Computed values

B4Co2GdNi2 [Pmmn, No. 59] by DFT (r2SCAN) -> formation energy from the elements -0.4 eV per atom
AuC2CuN2 [P6/mmm, No. 191] by DFT (PBEsol) -> ρ 5.45 g/cm^3
LuY2As3 [P-3m1] by DFT (r2SCAN) -> ρ 6.64 g/cm^3, E_hull (compound itself excluded from the hull) 2 meV per atom, cohesive energy 5.30 eV per atom, DOS(EF) 0.08 per eV per atom
AlFe8Rh3 [Imm2, No. 44] by DFT (r2SCAN) -> total magnetic moment per atom 2.0 μB/atom
KPtF6 [R-3] by DFT (r2SCAN) -> cell volume per atom 14 A^3/atom
CaCs2F6Mg [Fm-3m, No. 225] by r²SCAN+rVV10 -> ρ 4.61 g/cm^3, E_hull (compound itself excluded from the hull) 4 meV per atom, cohesive energy 4.76 eV per atom
Zr2FeNiSb2 [I-42d], gap: HSE06, wavelength: 589, thickness: 500 by r²SCAN+rVV10 with independent particles and HSE06's gap, at long wavelengths -> static refractive index in the independent-particle approximation 4.15, zero-frequency birefringence at the independent-particle level 0.038
Eu2O5S2Ti2 [I4/mmm, No. 139] by DFT (r2SCAN) -> formation energy from the elements -2.9 eV per atom
AgLiO4V [I212121, No. 24] by a learned potential, which relaxed it where DFT didn't -> MLIP equilibrium volume V0 11.40 A^3/atom, formation energy E_f from a purely MLIP-based relaxation -1.696 eV per atom, energy relative to competing phases after MLIP-only relaxation 108 meV per atom
LiNi2Sn [F-43m, No. 216] by DFT (r2SCAN) -> cell volume per atom 13 A^3/atom [observed: LiNi2Sn (Fm-3m): volume 13.25 Å³/atom (diffraction)]
Na2Al2Sb2O7 [P321] by DFT (PBE) -> ρ 3.68 g/cm^3, cohesive energy 4.88 eV per atom
ordered RhGe0.5Si0.5 [P21/m, No. 11] by DFT (r2SCAN) -> K0 188 GPa